First-principles data

Compound & Space group & Case & Theory & Remark & Computed band gap [eV] & measured \\
\hline
digallium pentatelluride & I4/m, no. 87 & - & DFT (PBEsol) & - & 0.73 & Ga2Te5 (I4/m): smallest direct gap = 1.36 eV (film, optical absorption corrected for scattering) \\
CdAlF6 & R-3m & on the lattice of CdTlF6 & HSE06 hybrid DFT & - & 0.00 & - \\
ordered AlAs$_{0.4}$P$_{0.6}$ & R3m, no. 160 & - & evGW@r2SCAN & - & 2.29 & - \\
HfNb$_2$TiN$_2$ & Pm, no. 6 & - & r2SCAN+SOC & - & 0.00 & - \\
KHS & P21/m & - & DFT-LDA & - & 2.81 & - \\
InAlO$_3$ & Pm-3m, no. 221 & with the lattice vectors of LaAlO$_3$ & MS2 & - & 0.00 & - \\
Tl$_4$BiSb$_3$ & I4/mmm, no. 139 & - & r2SCAN+D3(BJ) & doubtful: it relaxed to a cell whose proportions differ from the given one's by over 8% & 0.00 & - \\
BaCO3 & R3m & -1% biaxial strain in the (0001) plane & r2SCAN meta-GGA & - & 5.13 & - \\
ZrSi$_2$C$_3$ & Imm2, no. 44 & ε$_{biax}$ = -3.6% in the (100) plane, all other strains zero & B3LYP & - & 1.47 & - \\
layered antiperovskite Na$_4$OI$_2$ & - & - & r2SCAN0 & - & 4.79 & - \\
Cu$_2$InGaS$_4$ & I-4, no. 82 & - & TASK & - & 1.34 & - \\
RhAsO$_4$ & Cmmm, no. 65 & - & HSE06 hybrid DFT & doubtful & 1.03 & - \\
Mn$_2$FeSi & P4/mmm, no. 123 & - & DFT-LDA & - & 0.00 & - \\
CoNiRu$_4$ & P4/mmm, no. 123 & - & DFT (PBEsol) & - & 0.00 & - \\
Zr2W2C3 & Imm2 & on the lattice of Ti2W2C3 & HSE06 hybrid DFT & - & 0.00 & - \\
Ga2AlN3 & P3m1 & +3% uniaxial strain along [0001] & DD-r2SCANH & - & 3.83 & Ga2AlN3 (alloy, P63mc): band gap = 4.09 eV (film, photoluminescence peak) \\
ZrSeS & Cm, no. 8 & - & DD-RSH-CAM & - & 1.31 & ZrSeS (alloy, P-3m1): band gap = 1.32 eV (optical absorption) \\
FeCoNi$_2$ & P4/mmm, no. 123 & - & PBEsol+SOC & - & 0.00 & - \\
ZnC4H4S4 & C2 & - & HSE06 hybrid DFT & - & 3.25 & - \\
wurtzite zinc oxide & P6$_3$mc, no. 186 & - & AM05 & - & 0.80 & band gap = 3.37 eV (wurtzite, bulk) \\
lithium hexafluorotitanate & P-31m, no. 162 & - & HSE06 hybrid DFT & - & 6.95 & - \\
CuAsTe & P-3m1 & - & DFT (PBEsol) & - & 0.00 & - \\
RuAuZnSn & F-43m, no. 216 & - & r2SCAN+SOC & - & 0.00 & - \\
BeCuGaS$_3$ & Cm, no. 8 & - & HSE06 hybrid DFT & - & 2.57 & - \\
Zr$_3$C$_2$N & I4/mmm, no. 139 & - & HISS & - & 0.00 & - \\
Na2SrBiF & P4/mmm & - & GW (G₀W₀@PBEsol) & - & 1.03 & - \\
Zr6InAl & Pm-3 & - & r2SCAN meta-GGA & - & 0.00 & - \\
ZrSc$_2$Pt$_3$Pd$_3$In$_3$ & Imm2, no. 44 & under biaxial strain of +2% in the (100) plane & DFT (PBEsol) & - & 0.00 & - \\
SrCaBiSbO$_6$ & R3, no. 146 & - & DFT-LDA & - & 2.41 & - \\
V$_3$Se$_2$ & I4/mmm, no. 139 & with the lattice vectors of V$_3$S$_2$ & PBEsol+DMFT & - & 0.00 & - \\
ScFePt$_2$ & C2/m, no. 12 & - & HISS & - & 0.00 & - \\
rhombohedral TlGeI3 & R-3, #148 & constrained to the TlSnI3 lattice & mTASK & - & 3.35 & - \\